{"formula": "BiZnO2F", "sg": "P2_1/m, monoclinic", "xc": "r²SCAN+rVV10", "electron DOS effective mass [m_e]": 1.3, "NC (300 K) [per cm³]": 3.7e+19, "ΔE to next CB [eV]": 0.82, "effective mass of a hole (m*h) [m_e]": 1.6, "effective hole mass for density of states calculations [m_e]": 12, "effective valence band density of states (300 K) [per cm³]": 1.1e+21}
{"formula": "ScInGa2", "sg": "P4/mmm, tetragonal", "xc": "r2SCAN meta-GGA", "plasma frequency ωp [eV]": 6.31, "square root of the mean-square Fermi velocity [×10⁵ m/s]": 8.67, "ρ0 × λ [×10⁻¹⁶ Ω m²]": 11.7, "lowest free-carrier plasma energy [eV]": 5.96, "ħω_p (max) [eV]": 6.96, "ρλ along the most favorable axis [×10⁻¹⁶ Ω m²]": 9.76}
{"formula": "FeS2", "sg": "C2/m, monoclinic", "xc": "r²SCAN shifted to the HSE06 gap", "computed excess of the optical onset over the energy gap [eV]": 0.83, "E_onset (direct absorption, α = 10/μm) [eV]": 2.81, "absorption coefficient at 589 nm from direct transitions [per μm]": 0.00, "ideal solar cell efficiency for a 0.5 μm thick absorber with direct absorption only [%]": 6.4}
{"formula": "Sr8CoFe7O24", "sg": "Pm-3m, cubic", "xc": "r²SCAN+U", "modulus of the cobalt nuclear quadrupole coupling e²Qq/h [MHz]": 196, "highest zero-field quadrupole resonance frequency of the Co nuclei [MHz]": 42.1}
{"formula": "CaMg2Cu", "sg": "P4/nmm, tetragonal", "xc": "r2SCAN meta-GGA", "plasma frequency ωp [eV]": 5.59, "square root of the mean-square Fermi velocity [×10⁵ m/s]": 7.22, "ρ0 × λ [×10⁻¹⁶ Ω m²]": 12.1, "lowest free-carrier plasma energy [eV]": 5.58, "ħω_p (max) [eV]": 5.60, "ρλ along the most favorable axis [×10⁻¹⁶ Ω m²]": 11.9}
{"formula": "Y2VO4(PO4)", "sg": "I-4m2, tetragonal", "xc": "r²SCAN shifted to the HSE06 gap", "zero-frequency electronic refractive index": 1.88, "high-frequency dielectric constant": 3.54, "n at 589 nm": 1.92, "birefringence in the long-wavelength limit": 0.134, "birefringence at 589 nm": 0.145, "Vd": 37}
{"formula": "Y2ZrZn3", "sg": "P-3m1, trigonal", "xc": "r2SCAN meta-GGA", "ρλ figure of merit along the worst transport axis [×10⁻¹⁶ Ω m²]": 26.6}
{"formula": "LaY2MgO", "sg": "P4/mmm, tetragonal", "xc": "r2SCAN meta-GGA", "mean Bader charge on lanthanum atoms [e]": 0.62, "mean Bader charge on yttrium atoms [e]": 0.82, "mean Bader charge on magnesium atoms [e]": -0.68, "mean Bader charge on oxygen atoms [e]": -1.57}
{"formula": "Ba2LaS3", "sg": "P-3m1, trigonal", "xc": "r²SCAN+rVV10", "average volume of barium atoms by Bader partitioning [Å³]": 27.3, "average volume of lanthanum atoms by Bader partitioning [Å³]": 23.3, "average volume of sulfur atoms by Bader partitioning [Å³]": 33.2}
{"formula": "Cs2Pm2ZrSe6", "sg": "C2/m, monoclinic", "xc": "r²SCAN+rVV10 shifted to the HSE06 gap", "remark": "4f levels left out", "computed excess of the optical onset over the energy gap [eV]": 0.63, "E_onset (direct absorption, α = 10/μm) [eV]": 2.96, "absorption coefficient at 589 nm from direct transitions [per μm]": 0.00, "ideal solar cell efficiency for a 0.5 μm thick absorber with direct absorption only [%]": 5.0}
{"formula": "Ca2YW2O8(AsO4)", "sg": "I41/a", "xc": "GW (G0W0@r²SCAN)", "computed bandgap energy [eV]": 6.30}
{"formula": "Y4SbPSe2", "sg": "P2/m, monoclinic", "xc": "r²SCAN+rVV10", "band center ε_3p − EF of occupied P states [eV]": -3.39, "number of 4p electrons per selenium atom in filled states": 4.7, "band center ε_4p − EF of occupied Se states [eV]": -4.82}
{"formula": "La8CoAg2", "sg": "C2/m, monoclinic", "xc": "r2SCAN meta-GGA", "mean Bader charge on lanthanum atoms [e]": 0.65, "mean Bader charge on cobalt atoms [e]": -1.78, "mean Bader charge on silver atoms [e]": -1.72}
{"formula": "full-Heusler Co2TiGe", "xc": "r2SCAN meta-GGA", "ratio of absorption cross-section to particle volume for a small sphere suspended in water at wavelengths of 400 to 700 nm [μm²/μm³]": 4.8, "ratio of absorption cross-section to particle volume for a small sphere suspended in water at wavelengths of 700 to 1350 nm [μm²/μm³]": 2.3}
{"formula": "Zr2ZnSb", "sg": "P2_1/m, monoclinic", "xc": "r2SCAN meta-GGA", "DOS at the Fermi level [per eV per atom]": 0.49}
{"formula": "Rb2MnSc2Te6", "sg": "C2/m, monoclinic", "xc": "r²SCAN+rVV10", "magnetization [T]": 0.093, "electron spin polarisation at εF [%]": 75}
{"formula": "Sb4As2Se3", "sg": "C2/m", "xc": "r²SCAN+rVV10", "plasma frequency ωp [eV]": 0.82, "square root of the mean-square Fermi velocity [×10⁵ m/s]": 4.15, "ρ0 × λ [×10⁻¹⁶ Ω m²]": 343, "lowest free-carrier plasma energy [eV]": 0.40, "ħω_p (max) [eV]": 1.28, "ρλ along the most favorable axis [×10⁻¹⁶ Ω m²]": 157}
{"formula": "LaCuZnGe2", "sg": "I-4m2", "xc": "r2SCAN meta-GGA", "DOS at the Fermi level [per eV per atom]": 0.29}
{"formula": "Cu2C3S3", "sg": "P-1, triclinic", "xc": "r2SCAN meta-GGA", "stiffness coefficient c45 [GPa]": -18.9, "stiffness coefficient c46 [GPa]": -4.2, "stiffness coefficient c56 [GPa]": 7.4}
{"formula": "Ca5Pd2Ag2", "sg": "Cmce, orthorhombic", "xc": "r2SCAN meta-GGA", "hyperbolic spectral bandwidth Δ(ħω) [eV]": 0.00, "mean imaginary part of the interband dielectric function from 800 to 2500 nm": 35}
{"formula": "Na2HfSi2O7", "sg": "P-1", "experimental value": "volume 12.39 Å³/atom (293 K, diffraction)", "xc": "r2SCAN meta-GGA", "atomic volume [A^3/atom]": 12.4}
{"formula": "K3Pm2TbS6", "sg": "C2/m, monoclinic", "xc": "r²SCAN+rVV10 shifted to the HSE06 gap", "zero-frequency electronic refractive index": 2.17, "high-frequency dielectric constant": 4.71, "n at 589 nm": 2.28, "birefringence in the long-wavelength limit": 0.114, "birefringence at 589 nm": 0.145, "Vd": 14}
{"formula": "Na3Si3N5", "sg": "P-1, triclinic", "xc": "r2SCAN meta-GGA", "hole effective mass at 17° from the b axis [m_e]": 2.1, "m* of holes at 9° from the normal to (100) [m_e]": 3.0, "hole mass 4° off the c-axis [m_e]": 5.5}
{"formula": "FeCoB2", "sg": "Pmn2_1, orthorhombic", "xc": "r2SCAN meta-GGA", "net magnetization [Bohr magnetons per atom]": 0.33}
{"formula": "Cs2PdPt2S4", "sg": "Fmmm", "xc": "HSE06 hybrid DFT", "computed Eg^dir [eV]": 2.00, "computed electronic band gap Eg with SOC included [eV]": 1.94, "computed lowest direct bandgap including spin-orbit interaction [eV]": 1.94}
{"formula": "InGeTe3", "sg": "P2_1/m, monoclinic", "xc": "r²SCAN+rVV10", "modulus of the germanium nuclear quadrupole coupling e²Qq/h [MHz]": 4.05, "highest zero-field quadrupole resonance frequency of the Ge nuclei [MHz]": 0.673}
{"formula": "CaSnO3", "sg": "C2/c, monoclinic", "xc": "r²SCAN shifted to the HSE06 gap", "zero-frequency electronic refractive index": 1.91, "high-frequency dielectric constant": 3.66, "n at 589 nm": 1.95, "birefringence in the long-wavelength limit": 0.026, "birefringence at 589 nm": 0.027, "Vd": 35}
{"formula": "W5NiIr6", "sg": "Immm, orthorhombic", "xc": "r2SCAN meta-GGA", "atomic volume [A^3/atom]": 14.5}
{"formula": "C12H10N4", "sg": "P2_1/c, monoclinic", "xc": "r²SCAN+rVV10", "atomic volume [A^3/atom]": 9.6}
{"formula": "Fe4As3", "sg": "C2/m, monoclinic", "xc": "r2SCAN meta-GGA", "atomic volume [A^3/atom]": 14.5}
{"formula": "TlCu2ZrF8", "sg": "C2/m", "xc": "HSE06 hybrid DFT", "computed Eg^dir [eV]": 0.50}
{"formula": "C6H5Cl3Se", "sg": "P-1", "xc": "r²SCAN+rVV10", "stiffness coefficient c44 [GPa]": 8.7, "stiffness coefficient c55 [GPa]": 3.9, "stiffness coefficient c66 [GPa]": 8.3, "stiffness coefficient c14 [GPa]": 0.1, "stiffness coefficient c15 [GPa]": -0.7, "stiffness coefficient c16 [GPa]": 0.5}